Calculated properties

Compound, Symmetry, Case, experiment, Method, Remark, Result
LiLaBi2, P4/nmm, "(100) surface, 4.5 Å film", -, DFT (PBEsol), -, electron affinity 3.86 eV
In2Al3As4Sb, Cm, "neutral Sb interstitial, 30-atom cell", -, PBE+D4, "doubtful: the moment doesn't fit the electron count, so bands are partly filled on this k-mesh", computed gap between filled and empty levels 0.000 eV
Na3AsS4 (001) surface, P-421c, 18.0 Å film, -, PET-OMat-S+D3(BJ) (machine-learned potential), -, surface energy 0.46 J/m²
Mo2Fe, Fmmm, -, -, PW91, -, density of states within about 0.2 eV of the Fermi level 0.688 states/eV per atom; mean Fermi velocity 5.344 10⁵ m/s; spin polarisation near the Fermi level 10.38 %; largest spin moment on one atom 2.274 μB
Li4GeO4, Cmcm, -, "a = 7.76, b = 7.36, c = 6.05 Å (diffraction, on the paper's own axes)", DFT (PBEsol), -, lattice constant a 7.782 Å; lattice constant b 7.328 Å; lattice constant c 6.045 Å
VO2(B), -, -, -, revPBE, -, net moment 0.33 μB per atom
Ba3GaN3 (0001) surface, P63/m, 11.4 Å film, -, DFT (PBEsol), -, ionization potential 2.88 eV
brookite TiO2, Pbca, -, volume 10.72 Å³/atom (diffraction), PET-OMAD-S (machine-learned potential), -, volume 10.6 Å³ per atom
WSSe, Pm, -, -, r2SCAN+rVV10, -, lattice constant a 5.604 Å; lattice constant b 3.238 Å; lattice constant c 12.87 Å; density 8.386 g/cm³; mean distance to the nearest neighbour 2.449 Å; β of the conventional cell 90.00 °
3C-SiC, F-43m, "neutral v(C), 54-atom cell", "undoped SiC (3C, F-43m): band gap 2.2 eV (298 K)", DFT (LDA), -, computed widest gap near the Fermi level 1.423 eV; computed gap between filled and empty levels 0.000 eV
Ga6P5As, Pmm2, "neutral v(P) (site 1 of 3), 24-atom cell", -, PBEsol+D3, -, computed gap between filled and empty levels 0.000 eV
YSn3 (111) surface, Pm-3m, 5.3 Å film, -, PET-MAD-S 1.6 (machine-learned potential), -, surface energy 0.56 J/m²
Fe2Co, -, "thin film exposing the (001) face, about 12 Å thick ({110} on the underlying cubic axes)", -, PW91, -, density of states within about 0.2 eV of the Fermi level 0.794 states/eV per atom; spin polarisation near the Fermi level -51.56 %; largest spin moment on one atom 2.704 μB
EuAl2Ga2, I4/mmm, -, "saturation moment per atom 1.4 μB (tetragonal ordered BaAl4-type, Al on 4d and Ga on 4e, single crystal, 1.8 K, magnetisation isotherms up to 7 T)", DFT (PBE), -, net moment 1.40 μB per atom
Na2ClBr, R-3m, "(11-20) surface, 15.9 Å film", -, DFT (r2SCAN), -, surface energy 0.35 J/m²
CoNiGeSi (001) surface, P21/m, 17.6 Å film, -, DFT (r2SCAN), -, work function 4.37 eV
HfO2, P42/nmc, "(100) surface, 7.1 Å film", -, vdW-DF-cx, doubtful: it includes the strain energy of another functional's geometry, surface energy 1.48 J/m²
thortveitite-type Cd2As2O7 (110) surface, -, 5.6 Å film, -, DFT (PBE), -, ionization potential 7.43 eV
PtNiGeSi, Pmn21, "(100) surface, 5.3 Å film", -, DFT (PBEsol), -, mean distance to the nearest neighbour 2.328 Å; distance between the film's outermost nuclei 3.523 Å; shortest distance between two atoms 2.278 Å
WGe2, I4/mmm, -, -, revTPSS, -, density of states within about 0.4 eV of the Fermi level 0.275 states/eV per atom
GeSi3H, -, "sheet, with Br for the outermost H", -, DFT (r2SCAN), -, ionization potential 5.50 eV
Ba2ZrSnO6, Fm-3m, -, "BaZr0.5Sn0.5O3 (alloy, Pm-3m): band gap 4.2 eV (UV-vis diffuse reflectance at room temperature)", HSE06@PBE, -, computed band gap 6.03 eV
ordered In0.5Ga0.5As0.5Sb0.5, R3m, "neutral Ga(Sb), 28-atom cell, from the pure elements", -, revPBE+D3(BJ), doubtful: it includes the strain energy of another functional's geometry, defect formation energy 1.38 eV
CeCo2Si2, I4/mmm, "neutral Ce vacancy, 25-atom cell, from the pure elements", -, DFT (r2SCAN), -, defect formation energy 4.35 eV